DFT results

AlAg2Ti (Fm-3m, no. 225) / HSE06 / computed E_g: 0.00 eV
Ag2In (Fd-3m) / r2SCAN+rVV10 / cell volume per atom: 19.6 Å3/atom
GaAuNi2 (P4/mmm, no. 123) / HSE06 / density of states within about 0.2 eV of the Fermi energy: 0.175 states/eV per atom / ⟨v_F⟩: 4.615 10⁵ m/s
Ba2NaKBr6 (R3, no. 146), (0001) in-plane biaxial strain of -0.75% / r2SCAN / lowest zone-centre optic mode frequency (negative when imaginary): 39.44 cm-1 / mean electronic dielectric constant ε_∞: 2.671 / long-wavelength refractive index n_∞ averaged over polarisation directions: 1.634 / optical birefringence (extraordinary minus ordinary): -0.007
TiNb3S5Se3 (P3m1) / optPBE-vdW / density of states within about 0.4 eV of the Fermi energy: 0.515 states/eV per atom
orthorhombic BaSi2, [001] axis strained uniaxially by +1% / HSE06 / computed minimum direct band gap: 1.486 eV [observed: BaSi2 (Pnma): smallest direct gap 1.39 eV (film, 500 nm, 295 K, direct absorption edge from photocurrent spectrum)]
SnGe2C (Pmm2) / PBEsol / cell volume per atom: 18.9 Å3/atom
1T-NiLi2O2 / PBEsol+DMFT / largest long-lived d-shell local moment in the paramagnetic state: 1.889 Bohr magnetons / largest equal-time local magnetic moment of any d shell: 1.917 Bohr magnetons
AlAgSSe (Pm, no. 6) / HSE06+D3(BJ) / computed E_g: 1.23 eV
InCuHf (P63/mmc, no. 194) / PBEsol / density of states within about 0.2 eV of the Fermi energy: 0.733 states/eV per atom / arithmetic mean of the Voigt and Reuss shear moduli: 54.34 GPa / modulus of elasticity (Hill average): 141.9 GPa / single-crystal elastic constant C11: 202.5 GPa / single-crystal elastic constant C12: 96.67 GPa / single-crystal elastic constant C13: 89.96 GPa
ZrS (P4/nmm), +2% biaxial strain in the (001) plane / HSE06 / density of states within about 0.2 eV of the Fermi energy: 0.520 states/eV per atom / mean in-plane normal stress in the tension-positive convention: 4.273 GPa
1T-SnSe2 (P-3m1) / rVV10 (remark: doubtful: the gap is so narrow that the bands may be crossed or inverted) / computed E_g: 0.13 eV [observed: band gap 0.97 eV (trigonal, indirect)]
IrTi2 (I4/mmm, no. 139) / r2SCAN+SOC / density of states within about 0.2 eV of the Fermi energy: 0.396 states/eV per atom / ⟨v_F⟩: 4.617 10⁵ m/s
Zn4SSeTe2 (I-42m, no. 121) / Stillinger-Weber (force field) / single-crystal elastic constant C44: 37.47 GPa / maximum zone-centre phonon frequency ω_max of the modelled cell: 409.6 cm-1 / isotropic Poisson ratio (VRH): 0.324 / isotropic aggregate V_P: 4.908 km s⁻¹ / speed of sound (shear waves, polycrystal): 2.507 km s⁻¹ / Debye temperature (elastic): 286.3 K
Cd3HgS2Te2 (P3m1, no. 156) / Stillinger-Weber (force field) / lowest zone-centre optic mode frequency (negative when imaginary): 36.48 cm-1
GaTiSi (Cmcm, no. 63), [010] axis strained uniaxially by +1.6% / MN15-L / density of states within about 0.2 eV of the Fermi energy: 0.472 states/eV per atom
Ga8P4As3Sb (P3m1) / r2SCAN / lowest zone-centre optic mode frequency (negative when imaginary): 31.80 cm-1
Al8HfSc3 (P3m1, no. 156) / HSE06 / computed E_g: 0.00 eV
Ca3LaAl8 (P3m1) / HSE06 / density of states within about 0.4 eV of the Fermi energy: 0.426 states/eV per atom
MoN2F4 (P-1, no. 2) / LDA / maximum spin magnetic moment on a single atom: 0.967 Bohr magnetons
ZrAg3NaS4 (P-43m, no. 215) / HSE06 / incompressibility: 31 GPa
Ga2AgTa (P4/mmm, no. 123) / r2SCAN / cell volume per atom: 16.1 Å3/atom
BiIn2CuSe2 (I-4m2, no. 119) / PET-OMat-S+D3(BJ) (machine-learned potential) / formation enthalpy: -0.15 eV per atom
ZrCaGeO5 (C2/c, no. 15) / r2SCAN / formation enthalpy: -2.98 eV per atom
Ca2PtAu (Fm-3m) / PBEsol / density of states within about 0.2 eV of the Fermi energy: 0.464 states/eV per atom / ⟨v_F⟩: 7.017 10⁵ m/s / arithmetic mean of the Voigt and Reuss shear moduli: 28.93 GPa / modulus of elasticity (Hill average): 76.05 GPa / single-crystal elastic constant C11: 98.12 GPa / single-crystal elastic constant C12: 53.41 GPa
As4S3O (P1, no. 1), (001) in-plane biaxial strain of -1.5% / LDA / cell volume per atom: 19.5 Å3/atom
MnTa3S8 (R-3m, no. 166) / r2SCAN+rVV10 / ρ: 5.865 g/cc / average nearest-neighbor distance: 2.453 angstrom / lattice parameter along the a axis: 6.850 angstrom / cell length c: 17.86 angstrom / mean bond length at the Mn site for 6-fold coordination: 2.453 angstrom / mean bond length at the Ta site for 6-fold coordination: 2.457 angstrom
Ba2BiNbO6 (C2/m), +1.6% uniaxial strain along [001] / MACE-MPA-0+D3(BJ) (machine-learned potential) / strain-induced change in total energy: 1.906 meV per atom / uniaxial tensile stress (negative in compression): 2.393 GPa
Al3InNSb3 (R3m, no. 160) / SevenNet-0 (machine-learned potential) / single-crystal elastic constant C44: 10.27 GPa / isotropic Poisson ratio (VRH): 0.406 / isotropic aggregate V_P: 3.709 km s⁻¹ / speed of sound (shear waves, polycrystal): 1.476 km s⁻¹ / Debye temperature (elastic): 167.6 K
PtCaTe (I41md, no. 109) / HSE06 / cell volume per atom: 25.0 Å3/atom
B3 MgTe, (111)-plane biaxial strain: -3%, cell clamped out of plane / HSE06 / computed E_g: 3.38 eV [observed: unstrained MgTe (F-43m): band gap 3.5 eV (quoted in the Experimental column of Table 1)]
Sc3AsS2Se4 (Cm), +2.25% uniaxial strain along [010], other dimensions held / r2SCAN+D3(BJ) / strain-induced change in total energy: 4.008 meV per atom / uniaxial tensile stress (negative in compression): 2.461 GPa